First-principles data

Compound & Symmetry & System & Method & Result & measured \\
\hline
trigonal InGaAlN3 & P3m1 & - & DFT-PBE & energy of formation -0.45 eV per atom & - \\
graphite (C) & P63/mmc & +0.5% biaxial strain in the (0001) plane & rev-vdW-DF2 & volume 8.8 Å³ per atom & unstrained C (P63/mmc): volume 8.82 Å³/atom (diffraction) \\
RhAg & P3m1 & - & DFT-r2SCAN & resistivity times mean free path, ρλ (in the basal plane) 7.147 10⁻¹⁶ Ω m²; resistivity times mean free path, ρλ (along c) 14.02 10⁻¹⁶ Ω m² & - \\
rock-salt lead selenide & Fm-3m & - & DFT-r2SCAN & volume 29.5 Å³ per atom & volume 28.45 Å³/atom (120 K, diffraction) \\